Simulation summary

DFT (PBE) gives PdCo3Si8 [R-3m] (pressure: 7.5 GPa) a volume per atom of 13.0 Å³/atom. PET-OMat-S (machine-learned potential) predicts that Ta2Ir [I4/mcm] has a volume per atom of 17.7 Å³/atom. When unstrained SiO2 (P41212) is measured, the volume is 14.35 Å³/atom (diffraction). DFT (PBE) gives alpha-cristobalite silica (uniaxially strained by +1% along [110]) a volume per atom of 15.4 Å³/atom. MACE-MPA-0+D3(BJ) (machine-learned potential) gives HfZrSi2O8 [I-4] a volume per atom of 9.9 Å³/atom. r²SCAN+D3(BJ)-ATM predicts that Cd3MgZn2O6 [P31m] (uniaxially strained by -0.5% along [11-20]) has a volume per atom of 13.8 Å³/atom. MS2 gives Co2ZrSi2 [I4/mmm] a volume per atom of 13.2 Å³/atom. As measured, TiO2 (P42/mnm) at ambient pressure has a volume of 10.39 Å³/atom (300 K, diffraction). CHGNet 0.3.0 (machine-learned potential) predicts that titanium dioxide (TiO2) [P42/nmc] (pressure: 7.5 GPa) has a volume per atom of 9.8 Å³/atom. GFN1-xTB (tight binding) gives SnGeSi6 [P-42m] (pressure: 1 GPa) a volume per atom of 23.0 Å³/atom.